Calculated properties

r²SCAN gives SrZnOTe [P63mc] (-1.5% biaxial strain in the (10-10) plane) (remark: without LO-TO splitting) a highest optical phonon frequency at Γ of 592 cm-1.

PBEsol predicts that Ba₂SeH₂ [I4/mmm] (-1% (100) biaxial strain) (remark: without LO-TO splitting) has a highest optical phonon frequency at Γ of 868 cm-1.

PBEsol predicts that A15 V3Sn [Pm-3n] (-1.5% uniaxial strain along [110]) (remark: without LO-TO splitting) has a highest optical phonon frequency at Γ of 270 cm-1.

HSE06+D3(BJ) gives PdPtSn₂S₈ [P1̄] (biaxially strained by +3.6% in the (100) plane, cell otherwise fixed) (remark: without LO-TO splitting) a highest optical phonon frequency at Γ of 344 cm-1.

PET-MAD-S 1.6 (machine-learned potential) gives K₃ZnF₆ [P1̄] (remark: without LO-TO splitting) a highest optical phonon frequency at Γ of 485 cm-1.

SevenNet-l3i5 (machine-learned potential) predicts that AgCuF₆ [R3̄] (remark: doubtful: it relaxed to a cell whose proportions differ from the given one's by over 8%; without LO-TO splitting) has a highest optical phonon frequency at Γ of 476 cm-1.

r²SCAN predicts that PbCrF₆ [R3̄] (with the lattice vectors of PbMoF₆) (remark: doubtful: it relaxed to a cell whose proportions differ from the given one's by over 8%; without LO-TO splitting) has a highest optical phonon frequency at Γ of 570 cm-1.

PET-OMAD-S (machine-learned potential) predicts that Sc₅GaN₆ [P2/m] (remark: without LO-TO splitting) has a highest optical phonon frequency at Γ of 668 cm-1.

PET-MAD-S 1.6 (machine-learned potential) predicts that RbAgCaH4 [I4mm] (remark: without LO-TO splitting) has a highest optical phonon frequency at Γ of 1498 cm-1.

MACE-MPA-0 (machine-learned potential) predicts that Ti4GaC2S [P-6m2] (remark: without LO-TO splitting) has a highest optical phonon frequency at Γ of 514 cm-1.

PBEsol predicts that CaScAu₂Ga₂ [P3̄m1] (remark: without LO-TO splitting) has a highest optical phonon frequency at Γ of 222 cm-1.

HSE06 gives NbTiSi [I4/mmm] (remark: without LO-TO splitting) a highest optical phonon frequency at Γ of 418 cm-1.

PBEsol gives ThCdNAs [R-3m] (-0.75% uniaxial strain along [11-20]) (remark: without LO-TO splitting) a highest optical phonon frequency at Γ of 522 cm-1.

PBEsol gives Al₂B₃As₃Sb₂ [Imm2] (remark: without LO-TO splitting) a highest optical phonon frequency at Γ of 593 cm-1.

r²SCAN gives TlSbTeO6 [P312] (-1% biaxial strain in the (0001) plane) (remark: without LO-TO splitting) a highest optical phonon frequency at Γ of 689 cm-1.

r²SCAN gives alpha-Sr₂CrO₄ [I4/mmm] (remark: without LO-TO splitting) a highest optical phonon frequency at Γ of 556 cm-1.

rVV10 predicts that WS2 [P63mc] (on the lattice of SnS2) (remark: without LO-TO splitting) has a highest optical phonon frequency at Γ of 305 cm-1. As measured, WS2 (P63/mmc) has a highest zone-centre phonon of 438 cm⁻¹ (at 300 K, by infrared reflectance, on a pressed pellet).

PBEsol predicts that A15 Mo₃Ir (uniaxially strained by -2% along [111]) (remark: without LO-TO splitting) has a highest optical phonon frequency at Γ of 289 cm-1.

r²SCAN predicts that Cd3HgSTe3 [Pm] (remark: without LO-TO splitting) has a highest optical phonon frequency at Γ of 242 cm-1.

PBEsol predicts that AuPdSn [P4/nmm] (remark: without LO-TO splitting) has a highest optical phonon frequency at Γ of 172 cm-1.

PBEsol predicts that CsNbO3 [R3m] (on the lattice of TlNbO3) (remark: without LO-TO splitting) has a highest optical phonon frequency at Γ of 565 cm-1.

PBEsol predicts that LaZrAs [P4/nmm] (remark: without LO-TO splitting) has a highest optical phonon frequency at Γ of 250 cm-1.

PET-OMAD-S (machine-learned potential) predicts that ZrVGa [P4/nmm] (remark: without LO-TO splitting) has a highest optical phonon frequency at Γ of 269 cm-1.

HSE06 predicts that Mn₂PtGe [P4/mmm] (remark: without LO-TO splitting) has a highest optical phonon frequency at Γ of 234 cm-1.

HSE06+D3(BJ) gives β-SeO2 [Pmc21] (+1.6% biaxial strain in the (001) plane, other dimensions held) (remark: without LO-TO splitting) a highest optical phonon frequency at Γ of 967 cm-1.

rVV10 predicts that Pb₃Zn₂Se₅ [R3m] (+1% (0001) biaxial strain) (remark: without LO-TO splitting) has a highest optical phonon frequency at Γ of 225 cm-1.

MACE-MPA-0 (machine-learned potential) predicts that MgPt₂Al [P4/mmm] (remark: without LO-TO splitting) has a highest optical phonon frequency at Γ of 298 cm-1.

PBEsol predicts that Zr₂CrAu [Fm3̄m] (remark: without LO-TO splitting) has a highest optical phonon frequency at Γ of 194 cm-1.

HISS predicts that chalcopyrite CuGaSe₂ (+1% (100) biaxial strain) (remark: without LO-TO splitting) has a highest optical phonon frequency at Γ of 255 cm-1. Experimentally, unstrained CuGaSe2 (chalcopyrite, I-42d) has a highest zone-centre phonon of 273 cm⁻¹ (single crystal, E mode, Raman).

r2SCAN+D3(BJ) gives ScGaAl2O6 [R3m] (remark: without LO-TO splitting) a highest optical phonon frequency at Γ of 751 cm-1.

PET-OMAD-S (machine-learned potential) predicts that Ta₂Ti₅ [I4/mmm] (remark: without LO-TO splitting) has a highest optical phonon frequency at Γ of 240 cm-1.

HSE06 predicts that CoPd₃ [P4/mmm] (biaxially strained by +2% in the (001) plane, cell otherwise fixed) (remark: without LO-TO splitting) has a highest optical phonon frequency at Γ of 223 cm-1.